Computed values

Crystal  Space group  System  Method  Remark  Result  experiment
rutile VO<sub>2</sub>  P4<sub>2</sub>/mnm  (1 0 0) facet, d<sub>slab</sub> = 9.1 Å  DFT (PBEsol)  -  surface energy γ 0.70 J m-2  -
BaZrO<sub>3</sub>  I4/mcm  -  DFT (PBE)  -  volume per atom 15.1 Å³ per atom  BaZrO3 (Pm-3m): volume = 14.73 Å³/atom (diffraction)
CoCuAl<sub>2</sub>  P4/mmm  (1 1 0) facet, d<sub>slab</sub> = 8.2 Å  vdW-DF-cx  -  calculated E<sub>gap</sub> 0.00 eV  -
hexagonal GaN  -  -  DFT (PBEsol)  -  elastic stiffness c44 91.43 GPa; Poisson's ratio (Hill) 0.261; longitudinal sound speed in the polycrystalline material 7.364 km/s; transverse acoustic velocity v<sub>T</sub> in polycrystalline form 4.187 km/s; Debye temperature Θ<sub>D</sub> from the average sound velocity 616.2 K  C44 = 105 GPa (wurtzite, single crystal, bulk), Poisson's ratio = 0.23 (biaxial strain, survey of literature data, x-ray lattice strain), longitudinal speed of sound = 7.799 km/s (single crystal, average of measured single-crystal elastic constants), transverse speed of sound = 4.444 km/s (single crystal, average of measured single-crystal elastic constants), Debye temperature = 600 K (298 K)
B<sub>12</sub>AsP  R3m  neutral B vacancy (site 3 of 4), 56-atom supercell  DFT (PBEsol)  -  net spin magnetic moment per cell 1 Bohr magnetons; maximum spin magnetic moment on a single atom 0.055 Bohr magnetons  -
cubic Laves phase HfZn<sub>2</sub>  -  vanadium substituting for Hf, 1 of 8 replaced  MACE-MPA-0 (machine-learned potential)  -  ΔE<sub>sub</sub> 0.57 eV  -
zincblende AlP  -  (1 1 0) facet, d<sub>slab</sub> = 5.8 Å  HSE06@PBE  -  EA 4.93 eV  -
TlInI2  -  sheet  HSE06 hybrid DFT  doubtful: it includes the strain energy of another functional's geometry  mixing enthalpy ΔH<sub>mix</sub> with respect to InI and TlI in the same 2D structure 1.135 meV/atom  -
GeC  R-3m  (11-20) facet, d<sub>slab</sub> = 4.9 Å  DFT (PBE)  -  surface energy γ 1.39 J m-2  -
MgGdGa  P-62m  (10-10) facet, d<sub>slab</sub> = 18.8 Å  DFT (PBEsol)  -  work function 3.19 eV  -
Al<sub>2</sub>TeSe  -  neutral Se antisite on the Te site in a sheet, relative to the pure elements, supercell of 36 atoms  DFT-LDA  doubtful: it includes the strain energy of another functional's geometry  E<sub>form</sub> -0.79 eV  -
TiSiC<sub>2</sub>  P6<sub>3</sub>mc  -  DFT (PBE)  doubtful  harmonic average of the effective mass of holes over crystal directions 1.620 m_e  -
alumotantite (AlTaO<sub>4</sub>)  -  (0 1 0) facet, d<sub>slab</sub> = 16.9 Å  DFT (PBEsol)  -  surface energy γ 1.38 J m-2  -
NbMoS4  Pmma  -  PBE+D3(BJ)  -  volume per atom 17.9 Å³ per atom  -
wurtzite SiGe  P6<sub>3</sub>mc  (10-10) facet, 16.9 Å thick hydrogen-passivated film  SCAN  doubtful: it includes the strain energy of another functional's geometry  surface energy γ relative to the bulk crystal and gas-phase H<sub>2</sub> 0.261 J m-2  -
InTe  P6<sub>3</sub>/mmc  Pb substituting for In, 1 of 16 replaced  DFT-LDA  doubtful: the moment doesn't fit the electron count, so bands are partly filled on this k-mesh  net spin magnetic moment per cell 0.553 Bohr magnetons; maximum spin magnetic moment on a single atom 0.144 Bohr magnetons  -
orthorhombic Ba2SiO4  Pnma  neutral Ba vacancy (20-fold site), 28-atom cell  DFT (PBEsol)  -  calculated largest energy gap near the Fermi level 4.850 eV; calculated gap between the highest occupied and lowest unoccupied levels 0.000 eV  -
MnCoFe4O8  F-43m  -  r2SCAN meta-GGA  -  magnetic moment per atom 0.86 μB per atom  Co0.5Mn0.5Fe2O4 (Fd-3m): saturation moment per atom = 0.53 μB (nanostructure, 4.2 K, VSM to 12 T)
Ti<sub>2</sub>HfCN<sub>2</sub>  Imm2  (0 1 0) facet, d<sub>slab</sub> = 8.7 Å  DFT (PBEsol)  -  surface energy γ 1.61 J m-2  -
Ba<sub>3</sub>SrSn<sub>4</sub>O<sub>12</sub>  Im-3m  -  DFT (PBEsol)  -  calculated E<sub>gap</sub> 0.84 eV  -
TiO<sub>2</sub> (anatase)  -  (1 0 0) facet, d<sub>slab</sub> = 3.8 Å  DFT (PBEsol)  -  E<sub>vac</sub> − E<sub>VBM</sub> 7.45 eV  TiO2 (anatase, I41/amd): ionisation energy = 7.3 eV (valence band maximum relative to vacuum)
HfMoN2  P-6m2  (11-20) surface, 5.5 Å film  DFT (PBEsol)  doubtful: it includes the strain energy of another functional's geometry  surface energy γ 1.27 J m-2  -
SnO  Pmn2<sub>1</sub>  nanosheet, layer number N = 1  GLLB-SC  -  harmonic average of the effective mass of holes over crystal directions 1.087 m_e  -
In<sub>3</sub>PAs<sub>2</sub>  I-4m2  (1 0 0) facet, d<sub>slab</sub> = 4.3 Å  r2SCAN meta-GGA  -  EA 3.52 eV  -
KLiSnN₂  P4̄m2  point defect Ga(Sn), 1 in 6  HSEsol  -  calculated largest energy gap near the Fermi level 1.067 eV; calculated gap between the highest occupied and lowest unoccupied levels 0.000 eV; net spin magnetic moment per cell 1 Bohr magnetons; maximum spin magnetic moment on a single atom 0.163 Bohr magnetons  -
SnSi<sub>4</sub>Ge<sub>11</sub>  Pm  -  r²SCAN+rVV10  -  energy relative to the composition-weighted average of Sn<sub>5</sub>Ge<sub>11</sub> and Si<sub>5</sub>Ge<sub>11</sub> in their Pm forms 13.16 meV/atom  -
Ge<sub>5</sub>Si<sub>2</sub>C<sub>3</sub>  R3m  (11-20) facet, d<sub>slab</sub> = 3.5 Å  DFT-LDA  doubtful: it includes the strain energy of another functional's geometry  surface energy γ 0.77 J m-2  -
Cs3BiSbBr9  P3m1  -  DFT-LDA  doubtful: it includes the strain energy of another functional's geometry  energy relative to the composition-weighted average of Cs<sub>3</sub>Bi<sub>2</sub>Br<sub>9</sub> and Cs<sub>3</sub>Sb<sub>2</sub>Br<sub>9</sub> in their P-3m1 forms 0.412 meV/atom  -
Li<sub>3</sub>Cl<sub>2</sub>Br  I4/mmm  -  DFT-LDA  -  volume per atom 16.8 Å³ per atom  -
HfTiN<sub>2</sub>  P-6m2  -  PET-OMAD-S (machine-learned potential)  -  volume per atom 10.3 Å³ per atom  -
NaP2BiSe6  P21  -  DFT (PBE)  -  mean bond length at the Na site for 6-fold coordination 3.207 Å  -
Th<sub>2</sub>SiGeO<sub>8</sub>  I-4m2  -  r2SCAN meta-GGA  -  volume per atom 13.9 Å³ per atom  -